Computed values

formula & space group & case & experiment & theory & remark & result \\
\hline
intermetallic Ti$_6$TlBi & Amm2 & - & - & r2SCAN & - & density ρ 7.76 g cm⁻³; E$_{hull}$ (compound itself excluded from the hull) 24 meV atom⁻¹; crystal binding energy relative to isolated atoms 4.17 eV atom⁻¹; total density of states (TDOS) at E$_F$ 0.74 per eV per atom \\
Ag3TiSe4 & P-43m & gap: HSE06, wavelength: 193, period: 100, width: 30, height: 150 & - & an index that was given by hand & with an index that was given by hand & wire-grid polarizer extinction ratio at 193 nm 17.3 dB; wire-grid transmission for the passed polarisation at 193 nm 28 %; thin-film refractive index (n) at λ = 193 nm 1.59; thin-film extinction coefficient (k) at λ = 193 nm 1.15 \\
silver zinc aluminum telluride AgZn$_2$AlTe$_4$ & I-42m & - & - & Boltzmann equation in r2SCAN+rVV10 & - & wave-like tunneling fraction of the lattice thermal conductivity at 300 K from the Boltzmann transport equation with r2SCAN 1.99 %; κ$_L$,max/κ$_L$,min at 300 K (r2SCAN, BTE) 1.15; r2SCAN BTE phonon thermal conductivity κ$_{ph}$ in the direction of poorest heat conduction at 300 K 4.08 W m⁻¹ K⁻¹; mean fractional phonon linewidth at T = 300 K from r²SCAN Boltzmann transport calculations 1.36 %; direction-averaged lattice thermal conductivity κ$_L$ at 300 K from dispersion-corrected r2SCAN 4.5 W m⁻¹ K⁻¹ \\
calcium oxide CaO & Pm-3m & - & - & r2SCAN & - & net magnetic moment μ 0.00 Bohr magnetons per atom \\
manganese cobalt silicide MnCo$_3$Si$_4$ & R3 & - & - & r2SCAN & - & largest atomic magnetic moment 0.60 Bohr magnetons; saturation magnetization 0.27 T; energy of the lowest non-ferromagnetic order relative to the ferromagnetic state 27 meV per magnetic atom \\
uranium cobalt germanide U$_2$Co$_3$Ge & P6$_3$/mmc & - & - & r2SCAN & the magnetic order is undecided & net magnetic moment μ 0.00 Bohr magnetons per atom \\
chromium iridium oxide CrIrO$_4$ & Cmmm & - & - & r2SCAN & - & atomic volume 10.1 Å³/atom \\
NaSbS$_2$ & C2/m & - & - & r2SCAN with independent particles and HSE06's gap, where absorption reaches 1 per μm & - & photon energy at which the absorption coefficient reaches 1 μm⁻¹ 0.64 eV \\
intermetallic ThRhSn & P-62m & wavelength: 633, thickness: 10 & - & r2SCAN & - & b* color value (+ yellow, − blue) 0.0; chroma 3; fraction of incident solar radiation absorbed by a flat surface 48 %; visible light transmission (VLT) at 10 nm film thickness 22 %; width of the hyperbolic energy window 0.00 eV; 633 nm reflectivity contrast between light polarizations 6 points \\
intermetallic YMo$_2$Fe$_5$Co$_5$ & P-1 & - & - & phonons alone in PBEsol, with the spins held in order, at 300 K & - & phonon-limited electron mean free path at 300 K 2.9 nm; ρ$_{ph}$(300 K) 67.85 μΩ·cm \\
Ag2CdSnSeS3 & Pc & (110) surface & - & r2SCAN+rVV10 & - & surface energy 0.40 J m-2 \\
Ca3Bi2O & Cmcm & - & - & HSE06 & with spin-orbit coupling & E$_{hull}$ (compound itself excluded from the hull) 31 meV atom⁻¹ \\
CaNb2O(P4O13)(P2O7) & C2/m & - & volume = 14.41 Å³/atom (diffraction) & r2SCAN & - & atomic volume 13.9 Å³/atom \\
antiperovskite Er3TlC & Pm-3m & - & - & r2SCAN & - & formation enthalpy -0.67 eV atom⁻¹ \\
calcium titanium oxide Ca$_2$Ti$_3$O$_8$ & C2/m & - & - & HSEsol & - & static relative permittivity 33.9 \\
magnesium platinum phosphide MgPt$_5$P & P4/mmm & - & - & LDA & - & TDDFT reflectance at 58.4 nm 17.7 %; TDDFT reflectance at 30.4 nm 2.03 %; inverse absorption coefficient α⁻¹ at 58.4 nm from time-dependent density functional theory 6.2 nm; inverse absorption coefficient α⁻¹ at 30.4 nm from time-dependent density functional theory 11.3 nm \\
V$_3$Ti$_3$Mn$_2$Li$_4$O$_{16}$ & P1 & - & - & r2SCAN+U & - & modulus of elasticity in shear 54 GPa; Young's modulus 140 GPa \\
ordered Mg$_{0.5}$Zn$_{0.5}$O & Pna2$_1$ & - & - & HSE06 & - & static relative permittivity 6.9 \\
D019 YAl3 & P63/mmc & - & YAl3 (hexagonal, high-temperature): density = 3.6 g/cm³ & r2SCAN & - & density ρ 3.59 g cm⁻³; E$_{hull}$ (compound itself excluded from the hull) -27 meV atom⁻¹; crystal binding energy relative to isolated atoms 4.19 eV atom⁻¹; total density of states (TDOS) at E$_F$ 0.34 per eV per atom \\
Ca10InNb5O24 & P1 & - & - & HSE06 & - & calculated energy gap 4.65 eV \\
O3-TiLiS$_2$ & - & - & - & r2SCAN+rVV10 & - & plasma frequency for light polarized along a 2.53 eV; b-axis plasma energy ħω_p 2.53 eV; plasma frequency for light polarized along c 0.93 eV; maximum directional plasma frequency ω$_p$,max 2.53 eV \\
(100)-oriented Cs$_3$SCl surface & Pnma & - & - & r2SCAN & - & ionization potential (IP) 2.51 eV \\
Sc3AsTe2 & R-3m & - & - & r2SCAN+rVV10, with independent particles & - & thin-film extinction coefficient (k) at λ = 365 nm 1.60; thin-film refractive index (n) at λ = 365 nm 2.71 \\
LaAsO$_3$ & P2$_1$/m & - & - & r2SCAN & - & calculated energy gap 3.18 eV \\